formula, space group, system, lab value, method, remark, result
Zn₃LuN₃, "P6₃/mmc, No. 194", -, -, r²SCAN, -, formation energy -0.63 eV/atom
Li2Ti3O6, Fddd, -, -, r²SCAN, the magnetic order is undecided, net magnetic moment 0.16 μB/atom
IrBa₃N₃, "P6₃/m, No. 176", -, -, "r²SCAN+rVV10, with independent particles", -, film's extinction coefficient k at 365 nm 0.82; film's refractive index n at 365 nm 2.78
beta-TeO₃(02-21) slab, -, -, -, r²SCAN+rVV10, -, surface energy 1.68 J/m2
MnNiAs, Pnma, -, -, "r²SCAN, with independent particles", -, film's extinction coefficient k at 365 nm 2.27; film's refractive index n at 365 nm 2.38
Cd2GeSe4, I-42m, -, -, DD-RSH-CAM with spin-orbit coupling, -, calculated excess of the least direct gap over the band gap by DD-RSH-CAM 0.00 eV
In₃Li₈, "R-3m, No. 166", -, -, r²SCAN+rVV10, -, net magnetic moment 0.00 μB/atom
In₂Se₃, "P-3m1, No. 164", -, In2Se3 (R-3m): volume = 27.85 Å³/atom (diffraction), r²SCAN+rVV10, -, volume 25.9 Å³/atom
Fe5Co6Al, I4/mmm, (116) surface, -, r²SCAN, -, surface energy 2.67 J/m2
ordered SiTe₀.₅S₀.₅(10-2) slab, "Pm, No. 6", -, -, r²SCAN+rVV10, -, surface energy 0.33 J/m2
ZnCuAgSiTe₄, "I-4, No. 82", -, -, ensemble Monte Carlo (on r²SCAN's valleys corrected by HSE06), -, drift velocity of electrons at 20 kV/cm 0.79 10⁷ cm/s
Ba2In2O5, Pbca, -, -, Boltzmann equation in r²SCAN, -, "mean width of the phonons, as a share of their frequency, in r2SCAN at 300 K 8.7 %"
InTi₂N, "P6₃/mmc, No. 194", -, -, r²SCAN, -, "resistivity at 300 K of a square wire 8 nm wide in r2SCAN, with any correction for spin-orbit coupling 54.0 μΩ cm; Drude lifetime of the electrons at 300 K in r2SCAN, with any correction for spin-orbit coupling 12.6 fs; phonon-limited resistivity at 77 K by Ziman's formula in r2SCAN, with any correction for spin-orbit coupling 2.90 μΩ cm; plasma energy in r2SCAN, with any correction for spin-orbit coupling 3.40 eV; rise of the phonon-limited resistivity with temperature at 300 K 0.424 % per K; ratio of the highest to the lowest resistivity by direction in r2SCAN, with any correction for spin-orbit coupling 1.09"
ZnMg₂S₃, "Cc, No. 9", -, -, Boltzmann equation in r²SCAN+rVV10, -, "ratio of the best direction's lattice thermal conductivity to the worst's at 300 K by the Boltzmann equation in r2SCAN 1.20; lattice thermal conductivity in its worst direction at 300 K by the Boltzmann equation in r2SCAN 11.56 W/(m K); mean width of the phonons, as a share of their frequency, at 300 K by the Boltzmann equation in r2SCAN 0.91 %; mean lattice thermal conductivity at 300 K by the Boltzmann equation in r2SCAN 12.75 W/(m K)"
WMn3B4, Pmm2, -, -, r²SCAN, -, shear modulus 197 GPa; Young's modulus 473 GPa
NiPdTe, P4/nmm, -, -, r²SCAN, -, density 9.59 g/cm³; energy above competing phases 100 meV/atom; cohesive energy 3.84 eV/atom; states at Fermi level 0.73 per eV per atom
ordered Ga₀.₈₇₅Al₀.₁₂₅P, "F-43m, No. 216", -, -, r²SCAN, -, density 3.91 g/cm³; energy above competing phases 1 meV/atom; cohesive energy 3.71 eV/atom
Cu2InAlSe4, I-4, -, -, HSE, -, calculated band gap 1.50 eV
Cu₂B₂Se₃S, "C2, No. 5", -, -, r²SCAN, -, electronic permittivity by r2SCAN 8.61
Si2Se, Ama2, -, -, r²SCAN, -, calculated band gap 0.46 eV
TiN, -, -, "density = 5.4 g/cm³ (face-centred cubic, 298 K)", r²SCAN, -, density 5.39 g/cm³; energy above competing phases -66 meV/atom; states at Fermi level 0.41 per eV per atom
HfBa₂S₄, "I4/mmm, No. 139", -, -, HSE, or more, "electron mass in HSE06, in the heaviest direction 50 mₑ"
Cd₂Ge₂As₃P, "C2, No. 5", -, -, r²SCAN, -, calculated band gap 0.33 eV
beta-HfMo2O8, C2/c, -, -, "r²SCANh, of the electrons alone, at long wavelengths", -, birefringence 0.057; refractive index 2.059